Formula, Symmetry, System, Theory, Remark, Result, measured
Ta2WSi2, P4/mbm, -, r²SCAN, -, N(E) within ~0.2 eV of E_F 0.481 states/eV per atom, -
tetragonal CuMnAs, P4/nmm, "-3% biaxial strain in (001), no Poisson relaxation", PBEsol+SOC, not the ground state, N(E) within ~0.2 eV of E_F 0.705 states/eV per atom; largest single-site spin moment (m_max) 2.272 μ_B; magnitude of the largest atomic orbital magnetic moment 0.012 μ_B, "CuMnAs (tetragonal Cu2Sb type, P4/nmm): ordered moment = 3.6 μB (film, for Mn, 300 K, neutron diffraction)"